Formula; Space group; Case; Theory; Remark; Result; lab value
SnTaGe₂; P3m1; -; r²SCAN; -; density of states within about 0.4 eV of the Fermi level 0.448 states/eV per atom; -
Cd₃ZnS₃Te; P3m1; -; Stillinger-Weber (force field); without LO-TO splitting; highest zone-center phonon 439 cm⁻¹; -
RaMgPH; P3m1; +1% biaxial strain in the (0001) plane, other dimensions held; WC; -; calculated band gap 1.81 eV; -
Cs2GeClBr5; I4mm; -; PET-OMAD-S+D3(BJ) (machine-learned potential); -; bulk modulus 17 GPa; -
Mo3Co2Ni; P-6m2; -; HSE06; -; "density of states within about 0.2 eV of the Fermi level 0.573 states/eV per atom; spin polarisation near the Fermi level 16.99 %; largest spin moment on one atom 1.940 μB"; -
SrAgSeCl; P4/nmm; -; SCAN0; -; calculated band gap 3.01 eV; -
ordered AlP₀.₈Sb₀.₂; R3m; biaxially strained by +1% in the (0001) plane; AM05; doubtful: the gap is so narrow that the bands may be crossed or inverted; calculated band gap 0.13 eV; -
YSc₂AlN₄; R-3m; +1.6% biaxial strain in (10-10), no Poisson relaxation; HSE06; -; "calculated smallest direct gap 2.326 eV; energy relative to the unstrained cell 9.052 meV/atom; mean in-plane stress, positive in tension 7.730 GPa"; -
SbBr₃; P-1; at 3 GPa; r²SCAN+D3(BJ); -; calculated band gap 2.28 eV; -
γ-Ge3N4; Fd-3m; -2% uniaxial strain along [001]; PET-OMAD-S (machine-learned potential); without LO-TO splitting; highest zone-center phonon 829 cm⁻¹; unstrained Ge3N4 (Fd-3m): highest zone-centre phonon 854 cm⁻¹ (polycrystal, Raman)
Pt₂NiAl; P4/mmm; -; MACE-MPA-0 (machine-learned potential); -; lowest optical phonon at the zone centre (negative if imaginary) 95.71 cm⁻¹; -
MgNaN; Ama2; -; PBEsol; -; formation energy 0.01 eV per atom; -
BeCd₃S₄; P-43m; biaxially strained by -0.5% in the (001) plane; r²SCAN; without LO-TO splitting; highest zone-center phonon 458 cm⁻¹; -
B₄PAsSb₂; Pmm2; at 6 GPa; r²SCAN; without LO-TO splitting; highest zone-center phonon 738 cm⁻¹; -
In₄P₃N; Cm; -; PBEsol; without LO-TO splitting; highest zone-center phonon 460 cm⁻¹; -
Al₇P₂Bi₃Sb₂; R3m; -; PET-MAD-S 1.6 (machine-learned potential); -; bulk modulus 53 GPa; -
Mn₂CoAl; P4mm; -; SCAN; -; "density of states within about 0.2 eV of the Fermi level 0.548 states/eV per atom; mean Fermi velocity 3.078 10⁵ m/s; spin polarisation near the Fermi level -10.54 %; largest spin moment on one atom 3.262 μB"; -
ScAgTe2; R3m; -; PBEsol; -; volume 28.2 Å³ per atom; -
Re2SSeTe2; R3m; -; HISS; -; magnetic moment 0.34 μB per atom; -
ordered Ba₀.₂₅Sr₀.₇₅O; Pm-3m; biaxially strained by -2% in the (001) plane; HSE06; -; "calculated smallest direct gap 3.703 eV; energy relative to the unstrained cell 8.745 meV/atom; mean in-plane stress, positive in tension -4.040 GPa"; -
ordered Mg₀.₇₅Zn₀.₂₅O; P3m1; biaxially strained by +1.5% in the (0001) plane; LDA; -; "energy relative to the unstrained cell 3.731 meV/atom; mean in-plane stress, positive in tension 3.372 GPa"; -
MgGeSb₂O₈; C2/m; -; MACE-MPA-0 (machine-learned potential); -; formation energy -1.64 eV per atom; -
YLu₃Ni₄Sb₄; P-43m; -; PET-OMat-S (machine-learned potential); -; volume 20.6 Å³ per atom; -
CsCN; Pmmn; -; TM; doubtful; hole mass (harmonic mean over directions) 2.243 m_e; -